DFT results

formula; space group; system; expt.; method; remark; result
AgPt; P3m1; -; -; MACE-MPA-0 (machine-learned potential); -; energy of formation -0.01 eV/atom
Ni2OS; P3m1; -; -; MACE-MPA-0 (machine-learned potential); without LO-TO splitting; top optical phonon 404 cm-1
half-Heusler yttrium platinum antimonide; -; (001) biaxial strain, ε = -2%; -; DFT-PBEsol; -; "hole mass (harmonic mean over directions) 0.113 m_e; energy relative to the unstrained cell 11.48 meV/atom; mean in-plane stress, positive in tension -4.050 GPa"
HfZrN2; Pmmn; +1% biaxial strain in the (001) plane; -; DFT-r2SCAN; -; "energy relative to the unstrained cell 4.151 meV/atom; mean in-plane stress, positive in tension 5.744 GPa"
PbHgTe2; P3m1; -; -; DFT (LDA); -; calculated smallest direct gap 0.562 eV
Ga2CS; P3m1; -; -; HSE06@PBE; -; calculated band gap 2.01 eV
Zr3Ti3In2C2; P-4m2; -; -; SevenNet-l3i5 (machine-learned potential); -; bulk modulus 139 GPa
MgBe2P2; P-3m1; -; -; DFT (LDA); -; volume 13.8 Å³/atom
Sr2MnPtO6; P4/mmm; -; -; DFT (LDA); doubtful: it includes the strain energy of another functional's geometry; energy of formation -2.10 eV/atom
Al3B2As5; R3m; -; -; DFT-PBEsol; -; hole mass (harmonic mean over directions) 0.240 m_e
CuInBr4; P2/m; -; -; DFT (LDA); doubtful: the gap is so narrow that the bands may be inverted; hole mass (harmonic mean over directions) 2.105 m_e
TaNb2N3; Cmcm; ordering with Cmcm symmetry, 44% of pairs unlike; -; DFT (LDA); doubtful: it includes the strain energy of another functional's geometry; energy relative to the Amm2 order -0.373 meV/atom
Y6ScInN8; C2/m; (001) biaxial strain, ε = -1%; -; DFT-PBEsol; -; volume 13.5 Å³/atom
strontium titanium oxide; P4mm; (001) biaxial strain, ε = +1.6%; SrTiO3 (phase not stated): electron mass = 4.9 m_e (5.3e+20 carriers per cm³, 4.2 K, density-of-states, all ellipsoids, n-type hydrogen-reduced, magnetic susceptibility); DFT-r2SCAN; -; mean electron mass 0.63 m_e
InGa2N3; Imm2; -; -; DFT-PBEsol; -; "transverse speed of sound in a polycrystal 3.587 km/s; elastic Debye temperature 511.6 K"
BiAl3O6; R3; -; -; PBE0; -; calculated smallest direct gap 4.707 eV
GeBiSbS4; I-4m2; -; -; optB88-vdW; -; volume 24.3 Å³/atom
PbBi; Pm-3m; -; -; PET-OMAD-S (machine-learned potential); -; energy relative to the Cmmm structure 22.45 meV/atom
sodium bismuth sulfide; I41/amd; (001) biaxial strain, ε = +3%; -; PET-OMat-S (machine-learned potential); -; volume 25.1 Å³/atom
In3GaSe3S; P3m1; -; -; PBE+D3(BJ); -; mean electron mass 0.09 m_e
SmPd2Ga2; I4/mmm; -; -; DFT-PBEsol; -; net moment 1.20 μB/atom
DyBi2O4I; P4/mmm; -; volume = 18.23 Å³/atom (diffraction); DFT-PBE; -; volume 19.0 Å³/atom
lithium manganese(III) oxide; P-1; -; -; DFT-PBEsol; -; net moment 0.00 μB/atom
SnGeO4; Cmmm; [001] axis strained uniaxially by +3%; -; PET-MAD-S 1.6 (machine-learned potential); without LO-TO splitting; top optical phonon 794 cm-1